Calculated properties

When AlGaPSb (space group Pm) is calculated with LDA, the ΔH$_f$ is -0.27 eV/atom. We ran LDA on ZnGeN$_2$ (space group R3m) (-1.6% biaxial strain in the (0001) plane) and found that its ε$_{zz}$ (z normal to the (0001) plane) is 0.902 %. We ran PBE on B1 KCl (remark: doubtful; without LO-TO splitting) and found that its highest phonon wavenumber at q = 0 (without LO–TO splitting) is 126 1/cm. In the lab, it shows a highest zone-centre phonon of 145.4 cm⁻¹. We ran optB88-vdW on Ge4SSeTe2 (space group P2/m) and found that its ΔH$_f$ is -0.20 eV/atom. We ran PET-OMat-S (machine-learned potential) on MoAg (space group P4/mmm) and found that its bulk modulus is 163 GPa. We ran r²SCAN+rVV10 on ZnGe2SnO5 (space group P3m1) and found that its lowest zone-centre optic mode frequency (negative when imaginary) is 16.23 1/cm. When NbRu (space group P$\bar{6}$m2) is calculated with PBEsol, the density ρ is 10.50 g/cm³, the avg. NN distance r$_{NN}$ is 2.738 angstrom, the lattice parameter a is 2.843 angstrom, the c-axis length is 4.384 angstrom and the avg. NN distance at the Nb site (12 neighbors) is 2.790 angstrom. We ran PBE+SOC on a 2D form of AsSbSTe$_2$ (-2% biaxial strain in its plane) and found that its E$_{vac}$ − E$_{VBM}$ is 4.68 eV. When CdZn$_3$S$_4$ (space group Cm) (at 12 GPa) is calculated with RPBE, the computed band gap is 2.25 eV. When Cd0.25Zn0.75S (alloy, P63mc) is measured, the band gap is 3.2 eV (film, optical absorption). When Sn$_2$Sb$_2$Te$_5$ (space group R3m) (-1% biaxial strain in the (0001) plane) is calculated with r²SCAN+rVV10, the strain energy per atom is 1.321 meV atom⁻¹ and the average of the two in-plane principal stresses (tension taken as positive) is -0.665 GPa. We ran r2SCAN on PtPdSi2 (space group Cc) (+3% biaxial strain in the (010) plane) and found that its computed band gap is 0.00 eV. When HfV$_2$W$_3$ (space group Cmmm) is calculated with LDA (VWN), the computed band gap is 0.00 eV. We ran SevenNet-l3i5 (machine-learned potential) on Ge$_6$SSe$_5$ (space group P2/m) and found that its lowest zone-centre optic mode frequency (negative when imaginary) is -105.6 1/cm. We ran PBEsol on TiVO$_4$ (space group Pmn2$_1$) (+4.5% shear strain between [001] and [100]) and found that its net spin moment is 0.17 μ_B/atom. When vacancy-ordered double perovskite Cs$_2$TeI$_6$ is calculated with PBE0@PBE, the computed band gap is 2.42 eV. In experiments on Cs2TeI6 (Fm-3m), the optical gap is 1.5 eV (powder, 300 K, UV-visible absorption onset). We ran PBEsol on Ta$_4$CN$_3$ (space group R$\bar{3}$m) (at 5 GPa) and found that its lattice parameter a is 3.096 angstrom, its c-axis length is 30.36 angstrom, its density ρ is 15.37 g/cm³, its avg. NN distance r$_{NN}$ is 2.170 angstrom, its shortest N–neighbor distance in the first coordination shell is 2.162 angstrom and its d$_{max}$ from N to its first coordination shell is 2.243 angstrom.